Computed values

## NaGeNO (Pca21), +3% shear strain between [001] and [010]
HSEsol results
calculated lowest direct band-gap energy E_dir: 4.408 eV

## orthorhombic tridymite (silica) (C222_1, No. 20), +1.5% uniaxial strain along [010]
HSE06+D3(BJ)-ATM results
calculated lowest direct band-gap energy E_dir: 7.345 eV
measured: unstrained SiO2 (P42/mnm): optical gap = 8.75 eV (single crystal, 290 K, optical absorption threshold)

## Ge3N8Si3 (C2, No. 5), +4.5% biaxial strain in the (100) plane
GGA-PBE results
calculated lowest direct band-gap energy E_dir: 2.571 eV

## InN3ScY (C2/m, No. 12)
LDA results
calculated lowest direct band-gap energy E_dir: 1.442 eV

## CdMoO6Si (P312, No. 149)
LDA results
calculated lowest direct band-gap energy E_dir: 2.114 eV

## CsKMgSe2 (P-4m2, No. 115), at 3 GPa
HSE06@PBE results
calculated lowest direct band-gap energy E_dir: 3.019 eV

## SnO2 (P-3m1)
PBE+D3 results
calculated lowest direct band-gap energy E_dir: 1.988 eV
measured: SnO2 (P42/mnm): band gap = 3.6 eV (n-type)

## In5N6Y (P2/m, No. 10), on the lattice of YSc5N6
MS2 results
calculated lowest direct band-gap energy E_dir: 0.759 eV

## BiF10P (P-1, No. 2), +3% biaxial strain in the (010) plane
PBE+D3(BJ) results
calculated lowest direct band-gap energy E_dir: 1.785 eV

## MoSSe (P63mc), +0.8% uniaxial strain along [1-100]
LDA results
calculated lowest direct band-gap energy E_dir: 1.608 eV

## sodium metaphosphate (NaPO3) (R3m, No. 160), on the lattice of AgPO3
GW (G0W0@PBEsol) results
calculated lowest direct band-gap energy E_dir: 6.099 eV

## GeO2Sn (P4/nmm, No. 129), +2% uniaxial strain along [110]
optB88-vdW results
calculated lowest direct band-gap energy E_dir: 1.968 eV

## 4H-silicon carbide, started as P63mc (form 1)
GGA-PBE results
calculated lowest direct band-gap energy E_dir: 3.340 eV
measured: SiC (3C, F-43m): smallest direct gap = 6.0 eV (298 K)

## K2SnCl6 (Fm-3m), at 1 GPa
GGA-PBEsol results
calculated lowest direct band-gap energy E_dir: 2.212 eV

## Zn3S2Te (P3m1), +2% biaxial strain in the (0001) plane, other dimensions held
GGA-PBEsol results
calculated lowest direct band-gap energy E_dir: 0.327 eV

## Au6Cs4S5 (P31m, No. 157), -1.5% uniaxial strain along [11-20], other dimensions held
HSE06@PBE results
calculated lowest direct band-gap energy E_dir: 3.143 eV

## GaInP2 (P3m1, No. 156), +1.8% shear strain between [1-100] and [11-20]
PBE0@PBE results
calculated lowest direct band-gap energy E_dir: 2.074 eV
measured: unstrained Ga0.5In0.5P (alloy, F-43m): band gap = 1.85 eV (direct)

## SSeTeZn3 (Cm, No. 8), -0.8% uniaxial strain along [010]
HSE06@PBE results
calculated lowest direct band-gap energy E_dir: 1.831 eV

## GaFeO3 (R-3)
GGA-PBE results
remark: doubtful
calculated lowest direct band-gap energy E_dir: 0.988 eV
measured: GaFeO3 (rhombohedral, R3c): band gap = 2.26 eV (film, nanostructure, UV-vis absorption)

## Si5Sn (Imm2, No. 44)
HSE06@PBE results
calculated lowest direct band-gap energy E_dir: 1.103 eV

## Be3ZnO3Se (Pm), -0.75% uniaxial strain along [100]
HSE06@PBE results
calculated lowest direct band-gap energy E_dir: 1.353 eV

## germanium telluride (GeTe), nanosheet
GLLB-SC results
calculated lowest direct band-gap energy E_dir: 1.433 eV

## cubic lanthanum aluminate, +0.75% shear strain between [110] and [001]
PBE0@PBE results
calculated lowest direct band-gap energy E_dir: 5.974 eV
measured: unstrained LaAlO3 (perovskite, R-3c): band gap = 5.6 eV

## HfO8Zr3 (C222, No. 21), +3% biaxial strain in the (100) plane
r²SCAN results
calculated lowest direct band-gap energy E_dir: 4.756 eV